Calculated properties

When C54 TiSi2 (Fddd) is calculated with DFT-r2SCAN, the mean atomic volume is 14.0 Å³/atom. In experiments on it, the volume is 14.14 Å³/atom (diffraction).
We ran DFT-r2SCAN on monoclinic B2S3 (P21/c) and found that its mean atomic volume is 21.3 Å³/atom. Experiment gives it a volume of 20.04 Å³/atom (diffraction).
When VAu2 (Cmcm) is calculated with optB88-vdW, the mean atomic volume is 16.8 Å³/atom. As measured, it has a volume of 15.93 Å³/atom (diffraction).
When filled skutterudite CeOs4P12 is calculated with LAK, the mean atomic volume is 15.8 Å³/atom.
We ran RPBE on Cs4Ge(P2Se6)2 (Pca21) (remark: it relaxed far from the starting structure) and found that its mean atomic volume is 42.4 Å³/atom. Experiment gives it a volume of 32.01 Å³/atom (293 K, diffraction).
We ran MS2 on AlB2-type magnesium diboride (P6/mmm) and found that its mean atomic volume is 9.5 Å³/atom. As measured, MgB2 (P6/mmm) has a volume of 9.68 Å³/atom (diffraction).
We ran r2SCAN-L on cadmium(II) chloride (R-3m) and found that its mean atomic volume is 25.8 Å³/atom. As measured, it has a volume of 24.94 Å³/atom (diffraction).
When orthorhombic perovskite sodium manganese trifluoride is calculated with r2SCAN+D4, the mean atomic volume is 12.5 Å³/atom. In experiments on it, the volume is 12.76 Å³/atom (diffraction).
We ran r2SCANh on AlB2-type TaB2 (P6/mmm) and found that its mean atomic volume is 9.1 Å³/atom. As measured, TaB2 (P6/mmm) has a volume of 8.81 Å³/atom (diffraction).
When calcite-type ferric borate is calculated with DFT-r2SCAN, the mean atomic volume is 8.9 Å³/atom. Experiment gives it a volume of 8.95 Å³/atom (diffraction).
When Mn2ZnAs2 (P-3m1) is calculated with DFT-PBE, the mean atomic volume is 18.2 Å³/atom. When it is measured, the volume is 19.13 Å³/atom (diffraction).
We ran vdW-DF3-opt2 on thulium sesquisulfide (Ia-3) and found that its mean atomic volume is 24.0 Å³/atom. When it is measured, the volume is 24.35 Å³/atom (diffraction).
When Pb3Bi(PO4)3 (Cc) is calculated with HSE06+D3, the mean atomic volume is 14.5 Å³/atom.
We ran DFT-PBE on CeB6 (Pm-3m) and found that its mean atomic volume is 10.0 Å³/atom. In experiments on it, the volume is 10.16 Å³/atom (338 K, diffraction).
When Tl6SI4 (P4/mnc) is calculated with vdW-DF2, the mean atomic volume is 43.5 Å³/atom. In experiments on it, the volume is 36.69 Å³/atom (293 K, diffraction).
We ran vdW-DF3-opt2 on SrAuSi3 (I4mm) and found that its mean atomic volume is 19.4 Å³/atom.